Crystal & Space group & Method & Volume [Å³ per atom] & experimental value \\
\hline
AgMn2Cl6 & P-31m & r2SCAN+U & 22.5 & - \\
lanthanum plutonium oxide (LaPuO5) & C2/c, monoclinic & r2SCAN+U & 16.8 & - \\
cadmium ruthenium oxide (CdRuO4) & P2/c, monoclinic & r2SCAN & 12.3 & - \\
rubidium cerium tin chloride (RbCeSn2Cl8) & C2/m, monoclinic & r2SCAN+U & 34.7 & - \\
C15H17N3 & P-1, triclinic & r2SCAN+rVV10 & 8.7 & - \\
SrPd2Ga & R-3m & r2SCAN & 19.4 & - \\
scandium iridium phosphide (Sc4Ir7P6) & Im-3m, cubic & r2SCAN & 14.8 & - \\
Sc-Co-Zn compound Sc4Co3Zn & P4/mmm, tetragonal & r2SCAN & 16.3 & - \\
Ag4F2S & P2/m, monoclinic & r2SCAN & 17.7 & - \\
Hf-Rh-Ir compound Hf2RhIr & Cmcm, orthorhombic & r2SCAN & 17.6 & - \\
Ca3SnBi4 & Pmn21 & r2SCAN+rVV10 & 30.3 & - \\
thallium palladium fluoride (TlPd2F8) & C2/c, monoclinic & r2SCAN & 15.5 & - \\
Ti-V-Ir compound TiVIr2 & Cmcm, orthorhombic & r2SCAN & 14.3 & - \\
hP12-tungsten diboride & P63/mmc, hexagonal & r2SCAN & 9.1 & volume 8.91 Å³/atom (diffraction) \\
iron phosphide (Fe12P5) & R32, rhombohedral & r2SCAN & 11.2 & - \\
sodium gallium sulfide (Na3GaS3) & P21/c, monoclinic & r2SCAN & 22.2 & volume 22.40 Å³/atom (diffraction) \\